* In4NSb2As (space group Pmm2): PET-OMAD-S (machine-learned potential) compression modulus 55 GPa
* WHf3S8 (space group P-6m2, #187): rVV10 compression modulus 47 GPa
* Zr2PdAl3 (space group R-3m, #166): DFT-HSE06 compression modulus 134 GPa
* Ba2SrW2O9 (space group R-3m, #166): MACE-MPA-0+D3(BJ) (machine-learned potential) compression modulus 103 GPa
* KLaTi2O6 (space group C2/m, #12): DFT-PBEsol compression modulus 102 GPa
* Sc3Pd2Mg3Si (space group P-62m): PET-OMAD-S (machine-learned potential) (remark: doubtful: it relaxed to a cell whose proportions differ from the given one's by over 8%) compression modulus 80 GPa
* HfNiGa (space group I4mm, #107): DFT-PBEsol compression modulus 150 GPa
* MgPd2Al (space group Fm-3m, #225): DFT (LDA) compression modulus 150 GPa
* A15 Zr3Au: DFT-PBEsol compression modulus 130 GPa
* MgAu4Sn (space group F-43m, #216): MACE-MPA-0 (machine-learned potential) compression modulus 84 GPa
* PtCu (space group Pmmn, #59): DFT-PBEsol compression modulus 224 GPa
* Ca2Au2AsBi (space group P3m1, #156): DFT-HSE06 compression modulus 47 GPa
* chalcopyrite CuGaTe2 (space group I-42d): DFT-PBEsol compression modulus 56 GPa; vs measured: bulk modulus = 51.5 GPa (from speeds of sound)
* Ru2TiMoSi4 (space group Pm): MACE-MPA-0 (machine-learned potential) compression modulus 179 GPa
* MgSn2P2 (space group Cmc21): DFT-PBEsol compression modulus 43 GPa
* Y4ZnAl3 (space group P4/mmm, #123): PET-OMat-S (machine-learned potential) compression modulus 62 GPa
* ZnPdNiIn (space group F-43m, #216): DFT-HSE06 compression modulus 137 GPa
* MgCd2Zn5Se8 (space group P3m1): PET-OMat-S+D3(BJ) (machine-learned potential) compression modulus 56 GPa
* GaAlTe3 (space group R3c): DFT-r2SCAN compression modulus 56 GPa
* LaGaTeSe (space group Pmc2_1, #26): DFT-PBEsol compression modulus 61 GPa
* CaYPd4Al2 (space group P-6m2): DFT-PBEsol compression modulus 86 GPa
* scheelite-type YVO4 (space group I41/a): DFT-r2SCAN compression modulus 155 GPa; vs measured: bulk modulus = 138 GPa (powder, high-pressure XRD)
* Ti2CuB2 (space group P4/mbm, #127): DFT-PBEsol compression modulus 208 GPa
* LaPbSbO6 (space group P312, #149): MACE-MPA-0+D3(BJ) (machine-learned potential) compression modulus 114 GPa